Simulation summary

Calculations on C15Bi2O15W3 (P-1) with r²SCAN+rVV10+SOC yield a volume of 17 Å³ per atom. Experimentally, it has a volume of 17.61 Å³/atom (diffraction). With r2SCAN meta-GGA, we obtain for TiSiC2 (P63mc) (-1.5% uniaxial strain along [11-20]) a hole mass (harmonic mean over directions) of 1.448 m_e, an energy relative to the unstrained cell of 2.630 meV/atom and a uniaxial stress, positive in tension of -4.799 GPa. Calculations on MoRu₂TiN₄ (P-3m1, #164) (external pressure of 3 GPa) with GGA-PBEsol yield a volume of 10 Å³ per atom. With SOGGA, we obtain for BeNaAgSiSe4 (C2) (remark: doubtful: it includes the strain energy of another functional's geometry) a formation energy of -0.5 eV per atom. With r2SCAN meta-GGA, we obtain for Sn₄PdAu₂ (R-3m, #166) a density of states within about 0.2 eV of the Fermi level of 0.409 states/eV per atom, a shear modulus (Hill average) of 17.20 GPa, a Young's modulus (Hill average) of 48.33 GPa, an elastic constant C11 of 110.3 GPa, an elastic constant C12 of 76.27 GPa and an elastic constant C13 of 67.32 GPa. With HSE06 hybrid DFT, we obtain for Al₁₂Ru₃Fe (Amm2, #38) (biaxially strained by -0.75% in the (001) plane) a calculated band gap of 0.4 eV. Calculations on Hg3Be5S7Se (P3m1) (+2.4% biaxial strain in the (10-10) plane) with GGA-PBEsol yield an energy relative to the unstrained cell of 9.663 meV/atom and a mean in-plane stress, positive in tension of 3.521 GPa. Calculations on GaIn₂Se₂S (P3m1, #156) (external pressure of 1 GPa) with HSE06+D3 (remark: doubtful: the cell may not be fully relaxed) yield a calculated smallest direct gap of 1.435 eV. With DFT-LDA, we obtain for Sn₂Ta₂S₇Se (P3m1, #156) a density of states within about 0.4 eV of the Fermi level of 0.318 states/eV per atom. Calculations on CoPd₂HfSi₄ (Pm, #6) with GGA-PBEsol yield a formation energy of -0.6 eV per atom. Calculations on TaRb₂FrTe₄ (P-42c, #112) (ordered, space group P222, 33% unlike pairs) with optPBE-vdW (remark: doubtful: it includes the strain energy of another functional's geometry) yield an energy relative to the I-42m order of 4.633 meV/atom. Calculations on TiZrK₂O₆ (Cm, #8) with GW (G0W0@r²SCAN) yield a calculated band gap of 4.4 eV.